{"compound": "LiS₂Y", "space_group": "R-3m", "method": "DFT (PBEsol)", "calculated density [g/cc]": 3.389, "mean nearest-neighbor separation [Å]": 2.692, "unit cell dimension a [Å]": 3.862, "lattice parameter c [Å]": 18.21, "average Y-site bond length (6 nearest neighbors) [Å]": 2.707, "lab value": "a = 3.898, c = 18.56 Å"}
{"compound": "3R-NbS₂", "method": "PBE+D3(BJ)", "heat of formation [eV/atom]": -1.16, "lab value": "NbS2 (phase not stated): formation enthalpy -356 kJ/mol, or -1.23 eV/atom (298.15 K)"}
{"compound": "Sr3HfTi2O9", "space_group": "P4/mmm", "system": "+1% biaxial strain in the (001) plane", "method": "DFT (PBE)", "mean atomic volume [A^3/atom]": 13.2}
{"compound": "cementite-type CCr₃", "method": "r2SCAN meta-GGA", "heat of formation [eV/atom]": 0.11}
{"compound": "Nb₃Se₆V", "space_group": "P6₃22", "method": "RPBE", "density of states within about 0.4 eV of the Fermi energy [states/eV per atom]": 0.195, "spin polarization near EF [%]": 62.33, "max. atomic spin moment ms [μB]": 1.732}
{"compound": "AlCo", "space_group": "P4/nmm", "method": "PET-OMat-S (machine-learned potential)", "mean atomic volume [A^3/atom]": 12.5}
{"compound": "Mg₃S₂SnTe₂", "space_group": "P4/mmm", "method": "r2SCAN meta-GGA", "mean atomic volume [A^3/atom]": 24.3}
{"compound": "InGa2AlSb4", "space_group": "Pmm2", "system": "-0.8% biaxial strain in the (001) plane", "method": "r2SCAN meta-GGA", "total energy per atom referenced to zero strain [meV atom⁻¹]": 1.021, "average in-plane stress (tensile positive) [GPa]": -0.676}
{"compound": "Cu₂O₄Si", "space_group": "I4₁/amd", "system": "-0.75% uniaxial deformation along [001]", "method": "MACE-MPA-0 (machine-learned potential)", "remark": "doubtful: it relaxed to a cell whose proportions differ from the given one's by over 8%", "mean atomic volume [A^3/atom]": 11.6}
{"compound": "CoAg", "space_group": "P-6m2", "method": "DFT-LDA", "density of states within about 0.2 eV of the Fermi energy [states/eV per atom]": 1.315, "average band velocity magnitude at EF [10⁵ m/s]": 2.746, "spin polarization near EF [%]": -76.07, "max. atomic spin moment ms [μB]": 1.693}
{"compound": "TaSiC2", "space_group": "P3m1", "method": "DFT (PBE)", "mean atomic volume [A^3/atom]": 12.5}
{"compound": "CoNbRhRu", "space_group": "Pmmm", "system": "ε_biax = +1.5% in the (001) plane", "method": "DFT (PBEsol)", "unit cell dimension a [Å]": 3.785, "b [Å]": 3.822, "lattice parameter c [Å]": 3.758, "calculated density [g/cc]": 10.87, "mean nearest-neighbor separation [Å]": 2.667, "minimum first-shell coordination distance d_min of Ru [Å]": 2.667}
{"compound": "GeSe", "system": "sheet, +0.75% uniaxial strain along a shortest lattice vector", "method": "revTPSS", "ionisation energy [eV]": 4.33}
{"compound": "H2PtO2", "space_group": "P-3m1", "method": "rev-vdW-DF2", "calculated density [g/cc]": 8.576, "mean nearest-neighbor separation [Å]": 1.244, "unit cell dimension a [Å]": 3.663, "lattice parameter c [Å]": 3.818, "average Pt-site bond length (6 nearest neighbors) [Å]": 2.251}
{"compound": "MoS₄Sn", "system": "2D sheet, in the VSnS₄ lattice", "method": "DFT (PBE)", "electron work function [eV]": 5.70}
{"compound": "C₂GeSi₃", "space_group": "P3m1", "system": "at 0.5 GPa", "method": "rev-vdW-DF2", "unit cell dimension a [Å]": 3.027, "lattice parameter c [Å]": 21.00, "calculated density [g/cc]": 3.607, "mean nearest-neighbor separation [Å]": 1.978, "minimum first-shell coordination distance d_min of Si [Å]": 1.861, "first-shell Si bond distance (max.) [Å]": 1.902}
{"compound": "BaO₆PbSn₂", "space_group": "P4/mmm", "method": "r2SCAN meta-GGA", "remark": "doubtful", "mh* (harmonic average over directions) [m_e]": 1.441}
{"compound": "C₂GeMn₆Zn", "space_group": "P4/mmm", "method": "revPBE", "calculated Eg [eV]": 0.00}
{"compound": "CdCuO₄Zn₂", "space_group": "Pm", "method": "DFT (PBEsol)", "mean atomic volume [A^3/atom]": 13.3}
{"compound": "GaNi₆Si", "space_group": "P4/mmm", "system": "+1% uniaxial deformation along [110]", "method": "optB88-vdW", "density of states within about 0.2 eV of the Fermi energy [states/eV per atom]": 0.921}
{"compound": "t-Se", "system": "+2.25% [1-100]/[0001] shear strain", "method": "PBE+D3(BJ)", "mean nearest-neighbor separation [Å]": 2.444, "minimum first-shell coordination distance d_min of Se [Å]": 2.443, "first-shell Se bond distance (max.) [Å]": 2.446}
{"compound": "AlGa₃O₆", "space_group": "Cm", "method": "DFT (PBE)", "mh* (harmonic average over directions) [m_e]": 4.032}
{"compound": "CGe₂Pb", "space_group": "P3m1", "system": "ε_biax = -2% in the (0001) plane", "method": "rev-vdW-DF2", "unit cell dimension a [Å]": 3.178, "lattice parameter c [Å]": 8.953, "calculated density [g/cc]": 7.730, "mean nearest-neighbor separation [Å]": 2.199, "minimum first-shell coordination distance d_min of Pb [Å]": 2.883, "first-shell Pb bond distance (max.) [Å]": 3.178}
{"compound": "Si₅Sn₃", "space_group": "P-43m", "method": "DFT (PBE)", "heat of formation [eV/atom]": 0.15}